First-principles data

When the (110) surface of MgSnP2 (space group I-42d) (6.3 Å film) is calculated with GGA-PBE, the VBM depth below vacuum is 5.3 eV.

We ran rVV10 on a sheet of Ga2TeSe (space group R3m) (2 layers) and found that its cleaving energy is 0.3 J/m².

We ran GGA-PBE on Co_Ti⁰ in Ti₂IrCo (space group No. 123) (32-atom cell) and found that its average nearest-neighbor outward relaxation at the defect site is 0.004 Å and its largest displacement of a host atom is 0.226 Å.

When Hf₂N₂O (space group No. 15) is calculated with SevenNet-l3i5 (machine-learned potential), the E_form is -2.2 eV per atom.

When a (100)-oriented ordered Ga₀.₂Al₀.₈As surface (space group No. 44) (4.1 Å film) is calculated with GGA-PBEsol, the VBM depth below vacuum is 5.6 eV.

When a (001)-oriented Li₂CrO₃ surface (space group No. 15) (9.3 Å film) is calculated with MACE-MPA-0 (machine-learned potential), the γ_surf is 1.2 J/m².

When the (11-20) surface of BaAgAs (space group P63/mmc) (9.1 Å film) is calculated with HSE06, the computed smallest valence-to-conduction band gap at the same k-point is 0.971 eV.

We ran GGA-PBEsol on a (112̄0)-oriented NbVC surface (space group No. 156) (7.5 Å film) and found that its density of electronic states g(E) within roughly 0.2 eV on either side of the Fermi level is 0.777 states/eV per atom.

We ran LAK on Nᵢ⁰ in ordered Ge₀.₅Si₂.₅N₄ (space group No. 82) (28-atom cell) and found that its total spin magnetic moment of the cell is 1 μB and its largest atomic spin magnetic moment is 0.380 μB.

When the (0001) surface of beta-Si3N4 (space group P63/m) (4.4 Å film) is calculated with r²SCAN, the VBM depth below vacuum is 6.0 eV.

When Nd2CuO4 (space group I4/mmm) is calculated with GGA-PBEsol, the volume per atom is 13 Å^3/atom. In the lab, it shows a volume of 13.57 Å³/atom (293 K, diffraction).

When a two-dimensional structure of Td-tungsten(IV) telluride (2 layers) is calculated with GGA-PBE, the density of electronic states g(E) within roughly 0.2 eV on either side of the Fermi level is 0.175 states/eV per atom.

We ran LDA on Ga4B2Sb3P3 (space group P1) and found that its E_form is 0.0 eV per atom.

When a (100)-oriented ferroelectric orthorhombic zirconium(IV) oxide surface (10.5 Å film) is calculated with GGA-PBEsol (remark: doubtful: the cells may differ in a second way, such as a distortion that only some of them made, so their differences needn't come from the stated change), the γ_surf is 1.4 J/m². Experiment gives ZrO2 (amorphous) a mean surface energy of 0.7 J/m² (surface enthalpy, derived from calorimetric data).

We ran GGA-PBE on scandium orthoaluminate (space group No. 161) and found that its directional harmonic mean hole mass ⟨1/m_h*⟩⁻¹ is 1.114 m_0, its G_Hill is 98.07 GPa, its E_Hill is 248.9 GPa, its C11 is 363.5 GPa and its C12 is 164.9 GPa. In the lab, ScAlO3 (perovskite, Pnma) shows a shear modulus of 140 GPa (isotropic aggregate).

We ran GGA-PBE on Vac_Sc⁰ (site 3 of 3) in Sc₅InN₆ (space group No. 65) (24-atom cell, from the pure elements) and found that its E_form is 8.9 eV.

We ran GGA-PBE on a (101̄0)-oriented wurtzite zinc monosulfide surface (10.0 Å film) and found that its average nearest-neighbour interatomic distance is 2.297 Å, its slab thickness between the outermost nuclei is 8.113 Å and its shortest interatomic distance is 2.225 Å.

We ran r²SCAN on Hg_In in YScInN₃ (space group No. 156) (1 in 4) and found that its total spin magnetic moment of the cell is 0.999 μB and its largest atomic spin magnetic moment is 0.102 μB.

When Cl substituting for Te in In2CTe (space group R3m) (1 in 7) is calculated with PET-MAD-S 1.6 (machine-learned potential), the energy of substitution is -1.0 eV.

When a (010)-oriented Y₃AlO₆ surface (space group No. 8) (3.5 Å film) is calculated with revPBE, the electron affinity χ is 1.6 eV.

We ran PBE+D3(BJ) on P_Se (site 1 of 2) in gamma-gallium monoselenide (space group No. 160) (under +2% of biaxial strain in the (0001) plane, 1 in 14) and found that its unit-cell parameter a is 3.855 Å, its lattice parameter c is 22.96 Å, its mean dopant–neighbour distance over the 3 closest atoms is 2.352 Å and its atomic volume change ΔΩ/Ω_0 is -2.028 %.

We ran MACE-MPA-0 (machine-learned potential) on Hf_Zr in ZrMoS₃Te (space group No. 156) (1 in 4) (remark: doubtful: it includes the strain energy of another functional's geometry) and found that its energy of substitution is 0.1 eV.

When a (110)-oriented chalcopyrite copper thiogallate surface (9.4 Å film) is calculated with r²SCAN, the γ_surf is 0.5 J/m².

We ran GGA-PBE on PdAg2 (space group Immm) and found that its E_form is -0.1 eV per atom.